crystal, space group, system, method, volume [Å^3/atom], experiment
anatase (TiO2), -, -2% biaxial strain in the (110) plane, r²SCAN+rVV10, 11.2, unstrained TiO2 (I41/amd): volume 11.17 Å³/atom (diffraction)
2H-WSe2, #194, -, PET-OMat-S+D3(BJ) (machine-learned potential), 20.0, volume 20.15 Å³/atom (diffraction)
rhombohedral InGaSbBi, #160, +3% biaxial strain in the (10-10) plane, PET-MAD-S 1.6 (machine-learned potential), 35.0, -
rhombohedral Al2O3, #160, +1.6% uniaxial strain along [0001], PET-MAD-S 1.6+D3(BJ) (machine-learned potential), 9.1, unstrained Al2O3 (R-3c): volume 8.48 Å³/atom (diffraction)
orthorhombic AgLiTa2S6, #65, -, PBEsol, 19.4, -
tetragonal CaOsSe3, #140, -, MACE-MPA-0 (machine-learned potential), 22.2, -
orthorhombic IrPtGe2, #31, at 12 GPa, r2SCAN, 15.0, -
rhombohedral CuZr, #166, -, PBEsol, 17.4, -